Computed values

CaMgCu2 [P4/mmm] by DFT-r2SCAN → volume 18.6 Å³ per atom
Au4In4SnBi [P3m1], 1 + 1 superlattice by DFT-r2SCAN → volume 24.9 Å³ per atom
ZrScCu2Si2 [P21/m], 1 + 1 superlattice by DFT-PBEsol → volume 15.2 Å³ per atom
HfZr2N [Cmc21] by DFT-PBEsol → volume 17.3 Å³ per atom
delafossite CuGaO2 by SevenNet-l3i5 (machine-learned potential) → volume 11.4 Å³ per atom [experimental value: volume = 11.32 Å³/atom (diffraction)]
Rb2K2AgAuP2 [Pm], 2 + 2 superlattice by PET-OMat-S (machine-learned potential) → volume 31.1 Å³ per atom
La2Ni2SnSiN2 [P4mm], 1 + 1 superlattice by SevenNet-0 (machine-learned potential) → volume 16.9 Å³ per atom
V5Cr [Cmmm] by DFT-r2SCAN → volume 12.9 Å³ per atom
NaCuMnTeSe [P3m1], 3 + 3 superlattice by DFT-r2SCAN → volume 23.2 Å³ per atom
Ca2Eu2As2O [I4/mmm], 1 + 1 superlattice by SevenNet-0 (machine-learned potential) → volume 24.0 Å³ per atom
MgTaPtAu [P4/mmm], 2 + 2 superlattice by DFT-PBEsol → volume 16.3 Å³ per atom
CoInSn [P4/mbm], 1 + 1 superlattice by HISS → volume 17.8 Å³ per atom
ordered Zr0.5Ti0.5Si2 [Amm2], 1 + 1 superlattice by PET-OMat-S (machine-learned potential) → volume 15.6 Å³ per atom
Pd4Ag2AlGa [Pmmm], 1 + 1 superlattice by DFT-PBEsol → volume 14.8 Å³ per atom
Sr3Pb3Sn2O2 [R-3m], 1 + 1 superlattice by SevenNet-0 (machine-learned potential) → volume 27.1 Å³ per atom
LaAuCuGa2 [P4/nmm] by DFT-PBEsol → volume 18.9 Å³ per atom
YNi2Sb [P63/mmc] by DFT-PBEsol → volume 17.0 Å³ per atom
TiMoS2TeSe [P3m1], 2 + 2 superlattice by rVV10 → volume 21.7 Å³ per atom
CuNi [P-3m1], 2 + 2 superlattice by EAM (force field) → volume 11.5 Å³ per atom
CuInSeS [I212121], 1 + 1 superlattice by SevenNet-0 (machine-learned potential) → volume 23.5 Å³ per atom
Ca2Pd2Al2SiGe [Pm], 2 + 2 superlattice by DFT-r2SCAN → volume 20.7 Å³ per atom
BaPt2CuAgAu [Cccm], 1 + 1 superlattice by DFT-PBEsol → volume 19.4 Å³ per atom
ordered AlAs0.5P0.5 [P-3m1], 2 + 2 superlattice by PET-MAD-S 1.6 (machine-learned potential) → volume 17.1 Å³ per atom
WIr2Pt2 [P4/m], 1 + 1 superlattice by DFT-PBEsol → volume 14.7 Å³ per atom
Hg4SrBi2 [R-3m] by DFT-PBEsol → volume 28.8 Å³ per atom
ErIrSi3 [I4mm] by MACE-MPA-0 (machine-learned potential) → volume 17.2 Å³ per atom
OsRuN4 [P2/m], 1 + 1 superlattice by DFT-PBEsol → volume 8.9 Å³ per atom
WFePt2 [P4/mmm] by mBEEF → volume 14.1 Å³ per atom
NbSeS [R3m], 4 + 4 superlattice by vdW-DF3-opt1 → volume 20.1 Å³ per atom
YZn2Ga2 [P4/nmm] by PET-MAD-S 1.6 (machine-learned potential) → volume 17.9 Å³ per atom
MnFeW2P4 [P-6m2], 2 + 2 superlattice by DFT-PBEsol → volume 13.0 Å³ per atom
SrPtSn2Ge [I4mm] by PET-OMAD-S (machine-learned potential) → volume 23.7 Å³ per atom